BLYP predicts that HfMoN2 [P-6m2] has a calculated bandgap energy of 0.00 eV.
LDA predicts that SrIn2Se4 [Cccm] has a calculated bandgap energy of 1.52 eV.
WC gives B3NAs2 [Imm2] a calculated bandgap energy of 0.26 eV.
HSE06 gives SrPbZr2O6 [Pmm2] (+1.6% biaxial strain in the (010) plane) a calculated bandgap energy of 4.72 eV.
GW (G₀W₀@PBEsol) gives LaYAl2O6 [R32] a calculated bandgap energy of 6.91 eV.
revPBE predicts that ordered InGa0.5Al0.5O3 [R3] (-1% uniaxial strain along [0001]) has a calculated bandgap energy of 2.33 eV.
LDA gives Ru3Cu4Al3 [Pm] (at 5 GPa) a calculated bandgap energy of 0.00 eV.
GW (G₀W₀@PBE) predicts that HfPtSi [F-43m] (-1% biaxial strain in the (110) plane) has a calculated bandgap energy of 1.57 eV.
PBE predicts that a 2D sheet of Sb2Se2Te has a calculated bandgap energy of 0.71 eV.
GW (G₀W₀@PBE) predicts that rock-salt LiBr [Fm-3m] has a calculated bandgap energy of 7.32 eV. Experiment gives it a band gap of 7.6 eV (rock salt, mostly low-temperature values).
WC gives BiRuO3 [R3c] (+2% biaxial strain in the (0001) plane) a calculated bandgap energy of 0.00 eV.
HSE06@PBE gives Sb2WO6 [Aea2] (+4.5% biaxial strain in the (010) plane, other dimensions held) a calculated bandgap energy of 3.17 eV. As measured, Sb2WO6 (P-1) has a band gap of 2.42 eV (nanostructure, UV-vis absorption edge of a suspension).
PBE0 predicts that B1 MgTe has a calculated bandgap energy of 1.70 eV. Experiment gives MgTe (zincblende, F-43m) a band gap of 3.4 eV (direct, low temperature).
r2SCAN+D3(BJ) predicts that ordered Ge0.25Si0.75O2 [P321] (P321 order with 12% unlike pairs) has a calculated bandgap energy of 4.61 eV.
HSE06 predicts that a 2D sheet of Hf3S5Se (-0.75% biaxial strain in its plane) has a calculated bandgap energy of 1.73 eV.
PBE+D3(BJ) predicts that MgS [R3m] has a calculated bandgap energy of 3.49 eV.